Computed values

fluorite-type BaF₂
functional: r2SCAN0
elastic stiffness coefficient c33: 97.1 GPa
elastic stiffness coefficient c44: 27.6 GPa
elastic stiffness coefficient c66: 27.6 GPa
expt.: C44 = 25.68 GPa (single crystal, 298 K)

L21 InHfPd₂
functional: PBE+D3
lattice parameter along the a axis: 6.525 Å
expt.: a = 6.534 Å (polycrystal, powder X-ray diffraction)

SnTl₂S₃ (C2/m)
functional: r2SCAN+rVV10, corrected for spin-orbit coupling
formation energy per atom: -0.45 eV atom⁻¹

EuIn2As2 (P63/mmc)
functional: PBE+D3
lattice parameter along the a axis: 4.223 Å
c: 17.667 Å
expt.: a = 4.207, c = 17.889 Å (hexagonal, single crystal, 90 K)

CoP₂ (P2₁/c)
functional: BLYP
theoretical direct gap E_g^dir: 0.45 eV
expt.: band gap = 0.34 eV (powder, temperature dependence of resistivity)

cubic Sc₂O₃ (Ia3̄)
functional: BLYP
formation energy per atom: -3.71 eV atom⁻¹
expt.: formation enthalpy = -1906.7 kJ/mol (298 K)

VMg₂BiO₆ (Pnma)
functional: HSE06, corrected for spin-orbit coupling
theoretical direct gap E_g^dir: 4.37 eV

MgAl2O4 spinel (Fd-3m)
functional: r2SCAN meta-GGA
orientation-averaged shear modulus G: 108 GPa
Young's modulus (isotropic average): 275 GPa
isotropic transverse contraction ratio: 0.275
elastic stiffness coefficient c11: 287 GPa
elastic stiffness coefficient c12: 162 GPa
elastic stiffness coefficient c13: 162 GPa
expt.: shear modulus = 109 GPa (spinel), Young's modulus = 240 GPa (spinel, ceramic, sintered, 3-10% porosity), Poisson's ratio = 0.28 (spinel, ceramic), C11 = 282.1 GPa (spinel, single crystal, 298 K, natural crystal, adiabatic, cation-disordered by quenching from about 1060 K, rectangular parallelepiped resonance), C12 = 155.4 GPa (spinel, single crystal, MHz ultrasonics)

IrZr (Pm3̄m)
functional: r2SCAN0
spin moment at the Ir site: 0.86 μB

Pd2HfGa (Fm-3m)
functional: RPBE
average volume per atom: 17.0 Å3/atom

BiTlTe₂ (R3̄m)
functional: RPBE
theoretical direct gap E_g^dir: 0.67 eV

magnesite (MgCO3) (R-3c)
functional: r2SCAN0
average volume per atom: 9.1 Å3/atom
expt.: volume = 9.31 Å³/atom (297 K, diffraction)

Ir3Ge7-type Mo₃Sb₇
functional: HSE06 hybrid DFT
T_Debye: 308 K
expt.: Debye temperature = 283 K (polycrystal, calorimetric, relaxation calorimetry)

cotunnite-type CaH₂ (Pnma)
functional: vdW-DF2
theoretical direct gap E_g^dir: 4.06 eV

InTlP₂Se₆ (P1̄)
functional: HSEsol
theoretical direct gap E_g^dir: 2.37 eV

Na2CdGe2S6 (Cc)
functional: RPBE
remark: it relaxed far from the starting structure
lattice parameter along the a axis: 8.162 Å
b lattice parameter: 12.940 Å
c: 12.220 Å
β: 100.61 °

orthorhombic CaGeO₃ perovskite
functional: rVV10
elastic stiffness coefficient c33: 279 GPa
elastic stiffness coefficient c44: 104 GPa
elastic stiffness coefficient c66: 124 GPa

GdFe₃B₄O₁₂ (R32), using the r2SCAN+U-optimized structure
functional: HLE17
theoretical direct gap E_g^dir: 1.31 eV

orthorhombic EuF₃
functional: AM05
lattice parameter along the a axis: 6.575 Å
b lattice parameter: 7.022 Å
c: 4.414 Å
expt.: a = 6.616, b = 7.013, c = 4.392 Å (diffraction, on the paper's own axes)

WOCl₄ (I4)
functional: r2SCAN+D4
remark: without LO-TO splitting
highest-frequency Γ mode without LO–TO splitting: 827 1/cm

KAl₃S₂O₁₄H₆ (R3̄m)
functional: revPBE
formation energy per atom: -1.67 eV atom⁻¹
expt.: formation enthalpy = -5169.8 kJ/mol (alunite, 298 K, synthetic, almost stoichiometric)

perovskite MnNaF₃
functional: RPBE
remark: in its own antiferromagnetic order
net magnetic moment μ: 0.00 Bohr magnetons per atom

Ga₂Na₂GeS₆ (Fdd2), single point on the r2SCAN geometry
functional: HSE06 with spin-orbit coupling
theoretical electronic band gap: 3.86 eV
expt.: band gap = 3.29 eV (orthorhombic)

MgS (F4̄3m)
functional: PBE0
theoretical direct gap E_g^dir: 5.21 eV